First-principles data

Compound; Symmetry; Case; Method; Remark; Result; lab value
tetragonal V2H; I41/amd; -1% isotropic strain within the (001) plane; r2SCAN; -; volume 9.4 Å³/atom; -
cubic LiPbBr3; Pm-3m; -; PBEsol; -; "C44 1.64 GPa; ν_VRH 0.362"; -
monoclinic Ca5CdO6; Cm; under uniaxial strain of +1.5% in the [100] direction; PBE0+D4; -; calculated minimum direct energy gap 4.628 eV; -
monoclinic Pd3Ni5; Pm; -; AM05; -; "average DOS within approximately ±0.2 eV of the Fermi level 1.980 states/eV per atom; degree of spin polarisation around E_F -79.92 %; largest on-site spin moment 0.757 μB"; -
monoclinic Cu2Al2SbPCl2; C2; -0.8% isotropic strain within the (100) plane; PBE; -; "E_strained − E_unstrained 0.897 meV atom⁻¹; average in-plane stress (tensile positive) -0.635 GPa"; -
PbHgSe2; -; atomically thin sheet, biaxially strained in plane by -0.75%; PBEsol; -; conduction band minimum below the vacuum level 5.18 eV; -
tetragonal Fe; I4/mmm; under uniaxial strain of -1.6% in the [100] direction; LDA; -; "average DOS within approximately ±0.4 eV of the Fermi level 1.253 states/eV per atom; largest on-site spin moment 1.419 μB; E_strained − E_unstrained 4.120 meV atom⁻¹; uniaxial normal stress (compression negative) -9.853 GPa"; unstrained Fe (γ (fcc)): ordered moment 0.7 μB (for Fe, precipitates in fcc copper, 1.5-4.6 K, neutron diffraction)
tetragonal TiZrO4; P4/nbm; -; PBE; -; enthalpy of formation -3.22 eV per atom; TiZrO4 (alloy, Pbcn): formation enthalpy -2024 kJ/mol, or -3.497 eV/atom (298 K, oxide-melt solution calorimetry)
trigonal AlBNAs; P3m1; -; r²SCAN+rVV10; -; average DOS within approximately ±0.2 eV of the Fermi level 0.102 states/eV per atom; -
cubic LiPdZn2; Fm-3m; 5 GPa; PET-MAD-S 1.6 (machine-learned potential); -; volume 13.1 Å³/atom; -
BaFCl; P4/nmm; -1% biaxial strain in the (100) plane; HSE06@PBE; -; calculated band-gap energy 6.81 eV; -
tetragonal La2CrO6; I-42m; -1.5% isotropic strain within the (001) plane; WC; doubtful; hole effective mass (harmonic mean over directions) 2.373 m₀; -